hexagonal La$_{2}$O$_{3}$ in P$\bar{3}$m1 (uniaxial strain ε = -0.75% along [1$\bar{1}$00]) was studied in WC, where its computed minimum direct band gap equals 3.896 eV. Experiment gives La2O3 (C-form, Ia-3) an optical gap of 5.6 eV (film, onset of strong absorption, UV absorption edge).

LaAuO$_{2}$ in R$\bar{3}$m was studied in mBJ, where its computed minimum direct band gap equals 3.595 eV.

Within PBEsol, cristobalite-type BPO$_{4}$ in I$\bar{4}$ (under 4 GPa) is found to have a computed minimum direct band gap of 7.899 eV.

NaSr4B3N6 in Im-3m (on the lattice of NaBa4B3N6) was studied in DD-RSH-CAM, where its computed minimum direct band gap equals 4.228 eV.

Within ωB97X, ordered In$_{0.5}$Al$_{0.5}$N in P3m1 (under 2.5 GPa) is found to have a computed minimum direct band gap of 7.056 eV. When In0.5Al0.5N (alloy, wurtzite, P63mc) is measured, the optical gap is 2.56 eV (film, sputtered on sapphire, degenerate n-type 10^20-10^21 cm-3, Burstein-Moss shifted).

Within HSE06, ZnAlAsS in R3m is found to have a computed minimum direct band gap of 2.279 eV.

Within B1WC, ordered Sn$_{0.125}$Si$_{0.875}$ in Pm (remark: doubtful) is found to have a computed minimum direct band gap of 0.723 eV.

Within r2SCAN0, ScRhSe in F$\bar{4}$3m is found to have a computed minimum direct band gap of 0.922 eV.

Within r2SCAN+D4, ordered In$_{0.6}$Ga$_{0.4}$As in Imm2 is found to have a computed minimum direct band gap of 0.257 eV.

Ta$_{2}$O$_{5}$ in Cmmm (under +3% shear between [001] and [100]) was studied in WC, where its computed minimum direct band gap equals 2.728 eV. Experimentally, unstrained Ta2O5 (Amm2) has a band gap of 4.0 eV (powder, diffuse reflectance).

Within HSE06, SrAg$_{2}$Se$_{2}$ in P$\bar{3}$m1 is found to have a computed minimum direct band gap of 1.495 eV.

2H-WS$_{2}$ in P6$_{3}$/mmc (uniaxial strain ε = -1.5% along [1$\bar{1}$00]) was studied in LDA, where its computed minimum direct band gap equals 1.969 eV. In experiments on WS2 (P63/mmc), the smallest direct gap is 1.97 eV (roughly, as the A exciton's energy, at an unstated temperature, by spectroscopic ellipsometry, on exfoliated multilayer flakes).